MgHgS2 (R3m, No. 160) by r²SCAN -> largest shear thickness coupling k2 6.7 %, largest clamped film e31f 0.59 C/m², largest harvesting figure 3.0 GPa
ZnInGaSe2S2 (C2), at 600 K by r²SCAN -> frequency below which heat is carried in 100 nm grains (50%) 45 cm-1, frequency below which heat is carried in 100 nm grains (90%) 80 cm-1
Ba4NiO6 (R-3c, No. 167) by r2SCAN+U -> energy above hull 57 meV/atom, density 6.30 g/cm³
Ba2ZnBiAs (P2_1/m, No. 11), conduction-band electrons by HSE06 + spin-orbit coupling -> Seebeck coefficient at 900 K (doping 1e+18 per cm³) 41 μV/K, Seebeck coefficient at 900 K (doping 1e+19 per cm³) -400 μV/K, Seebeck coefficient at 900 K (doping 1e+20 per cm³) -310 μV/K, Seebeck coefficient at 900 K (doping 1e+21 per cm³) -129 μV/K
Na2HPO3·5H2O (Pmn21) by r2SCAN+rVV10 -> rms displacement at 298 K (Na, a) 0.147 Å, rms displacement at 298 K (Na, b) 0.143 Å, rms displacement at 298 K (Na, c) 0.163 Å, rms displacement at 298 K (H, a) 0.198 Å, rms displacement at 298 K (H, b) 0.179 Å, rms displacement at 298 K (H, c) 0.185 Å
Zn3GaB6PO12 (R3m, No. 160) by r²SCAN -> highest phonon frequency 1173 cm-1, highest longitudinal phonon frequency at gamma 1171 cm-1, mean phonon frequency 575 cm-1, Debye temperature of the mean phonon frequency 1102 K, widest phonon gap 0 cm-1, zero point energy 106.9 meV/atom
LiAlSi4O10 (P2/c) by r²SCAN -> static permittivity 4.3
CdC10N2H8I2 (Cmmm), holes by HSE06 + spin-orbit coupling -> highest power factor over relaxation time (300 K) 14 ×10¹⁰ W/(m K² s), highest power factor over relaxation time (600 K) 20 ×10¹⁰ W/(m K² s), highest power factor over relaxation time (900 K) 23 ×10¹⁰ W/(m K² s)
BaSi7P10 (P1, No. 1) by r²SCAN -> mean static permittivity 13.7, mean polar phonon 24 meV, mean phonon 37 meV
Sr3WN4 (Pmn21), holes by HSE06 + spin-orbit coupling -> Seebeck coefficient at 900 K (doping 1e+18 per cm³) 808 μV/K, Seebeck coefficient at 900 K (doping 1e+19 per cm³) 610 μV/K, Seebeck coefficient at 900 K (doping 1e+20 per cm³) 413 μV/K, Seebeck coefficient at 900 K (doping 1e+21 per cm³) 225 μV/K
DyCoIn5 (P4/mmm, No. 123) by r²SCAN -> highest mode slope 5.6 cm-1/GPa, highest mode Gruneisen parameter 2.19, least Gruneisen parameter of modes from 50 cm-1 1.2, bulk modulus 78 GPa
Ga4SnSb2Te (I-42m, No. 121) by r2SCAN+rVV10 -> rms displacement at 298 K (Ga, c) 0.114 Å, rms displacement at 298 K (Ga, perpendicular to c) 0.114 Å, rms displacement at 298 K (Sn, c) 0.108 Å, rms displacement at 298 K (Sn, perpendicular to c) 0.109 Å, rms displacement at 298 K (Sb, c) 0.105 Å, rms displacement at 298 K (Sb, perpendicular to c) 0.104 Å
BaP4Te2 (Pnma, No. 62) by r2SCAN + spin-orbit coupling (remark: The undoped crystal's own electrons and holes change the coefficient by 10 μV/K or more up to 10¹⁸ per cm³ at 900 K, and the second set's often at heavier doping and lower temperature too. Those values hang on the gap, and on giving electrons and holes the same relaxation time. r2SCAN usually makes a gap too narrow. HSE06 gives these bands a gap of 1.64 eV) -> undoped conductivity over relaxation time (a, 900 K) 0.0027 ×10¹⁸ per Ω m s, undoped conductivity over relaxation time (b, 900 K) 0.0031 ×10¹⁸ per Ω m s, undoped conductivity over relaxation time (c, 900 K) 0.0032 ×10¹⁸ per Ω m s
barium bromate (Fdd2, No. 43) by r²SCAN -> highest phonon frequency 872 cm-1, highest longitudinal phonon frequency at gamma 872 cm-1, mean phonon frequency 323 cm-1, Debye temperature of the mean phonon frequency 620 K, widest phonon gap 316 cm-1, zero point energy 60.1 meV/atom
Nb3Te (Pm-3n, No. 223) by r²SCAN -> vibrational free energy (50 K) 31 meV/atom, vibrational free energy (100 K) 28 meV/atom, vibrational free energy (200 K) 11 meV/atom, vibrational free energy (298 K) -17 meV/atom, vibrational free energy (600 K) -146 meV/atom, vibrational free energy (1000 K) -377 meV/atom
NiFeS4 (P2_1/c, No. 14) by r²SCAN (remark: without LO-TO splitting) -> top optical phonon 466 cm⁻¹
BaRhIrO6 (P312, No. 149), T/K = 600 by r²SCAN -> lattice thermal conductivity within one 100 nm grain (a) 2.5 W/(m K), lattice thermal conductivity within one 100 nm grain (b) 2.5 W/(m K), lattice thermal conductivity within one 100 nm grain (c) 0.94 W/(m K)
LaAlTe3 (C2/m), at 300 K by r2SCAN+rVV10 -> lattice thermal conductivity 1.6 W/(m K), isotopically pure lattice thermal conductivity 1.6 W/(m K), lattice thermal conductivity in 100 nm grains 1.1 W/(m K), lattice thermal diffusivity 1.3 mm²/s, isochoric heat capacity 1.20 MJ/(m³ K), heat capacity weighted anharmonic linewidth percent of frequency 2.1
MoAl3 (C2/m, No. 12), p-type transport by HSE06 + spin-orbit coupling -> Seebeck coefficient at 300 K (doping 1e+18 per cm³) -40 μV/K, Seebeck coefficient at 300 K (doping 1e+19 per cm³) 239 μV/K, Seebeck coefficient at 300 K (doping 1e+20 per cm³) 139 μV/K, Seebeck coefficient at 300 K (doping 1e+21 per cm³) 43 μV/K
FeSn2(CN)6 (P-3, No. 147) by r2SCAN+rVV10 -> mean on site force constant (Fe) 614 N/m, mean on site force constant (Sn) 134 N/m, mean on site force constant (C) 707 N/m, mean on site force constant (N) 624 N/m
RbY3F10 (Fm-3m, No. 225) by r²SCAN -> rms displacement along one axis at 298 K (Rb) 0.117 Å, rms displacement along one axis at 298 K (Y) 0.069 Å, rms displacement along one axis at 298 K (F) 0.103 Å
rubidium pentasulfide (P2_12_12_1, No. 19) by r2SCAN and r2SCAN+rVV10 (remark: signs depend on the cell's orientation) -> ions' part of the Pockels coefficient (r41) 0.86 pm/V, ions' part of the Pockels coefficient (r52) 0.36 pm/V, ions' part of the Pockels coefficient (r63) -0.13 pm/V
Sb2Te2Se (R3m, No. 160), p-type transport by HSE06 + spin-orbit coupling -> Seebeck coefficient at 300 K (doping 1e+18 per cm³) 346 μV/K, Seebeck coefficient at 300 K (doping 1e+19 per cm³) 207 μV/K, Seebeck coefficient at 300 K (doping 1e+20 per cm³) 124 μV/K, Seebeck coefficient at 300 K (doping 1e+21 per cm³) 30 μV/K
Sb2AsS2 (C2/m, No. 12) by r2SCAN + spin-orbit coupling (remark: The undoped crystal's own electrons and holes change the coefficient by 10 μV/K or more up to 10¹⁸ per cm³ at 600 K and up to 10¹⁹ at 900 K, and the second set's often at heavier doping and lower temperature too. Those values, of which some even have their sign reversed, hang on the gap, and on giving electrons and holes the same relaxation time. r2SCAN usually makes a gap too narrow. HSE06 gives these bands a gap of 0.59 eV) -> undoped Seebeck coefficient with scattering by density of states (300 K) -155 μV/K, undoped Seebeck coefficient with scattering by density of states (600 K) -75 μV/K, undoped Seebeck coefficient with scattering by density of states (900 K) -51 μV/K
SrLaAgS3 (P2_1/m, No. 11) by r2SCAN+rVV10 (remark: without LO-TO splitting) -> top optical phonon 299 cm⁻¹
calcite-type magnesium carbonate by HSE06 -> electronic permittivity 2.63, refractive index 1.62, birefringence 0.174, reflectance below the gap 0.056, electronic polarisability 3.89 Å³ per formula unit [experiment: refractive index 1.65 (magnesite, at 589 nm, mean of the principal indices), size of the birefringence 0.191 (magnesite, at 589 nm)]
AlSiAsS (P3m1, No. 156) by r2SCAN+rVV10 -> energy above hull 102 meV/atom, cohesive energy 4.24 eV/atom, density 2.97 g/cm³
CsAuSe3 (C2/c, No. 15) by r2SCAN+rVV10 -> volume 31.0 Å³ per atom [experiment: volume 31.67 Å³/atom (diffraction)]
MgAl2TeSe3 (P1, No. 1) by r2SCAN+rVV10 and r2SCAN -> strongest Raman line 117 cm-1, strongest Raman line percent of area 32, strongest Raman line efficiency 710 ×10⁻⁹ per cm per sr, total Raman efficiency 2200 ×10⁻⁹ per cm per sr, mean electronic permittivity 5.34
stannite Cu2ZnSiTe4 (I-42m, No. 121) by r2SCAN+rVV10 and r2SCAN -> mean longitudinal polar phonon 26 meV
Ba2MoO5 (Pna2_1, No. 33) by r²SCAN -> rms displacement at 298 K (O, a) 0.112 Å, rms displacement at 298 K (O, b) 0.103 Å, rms displacement at 298 K (O, c) 0.106 Å
BaAu2GeSe2S2 (C2, No. 5) by r2SCAN+rVV10 and r2SCAN -> elastic constant (C46) -1.8 GPa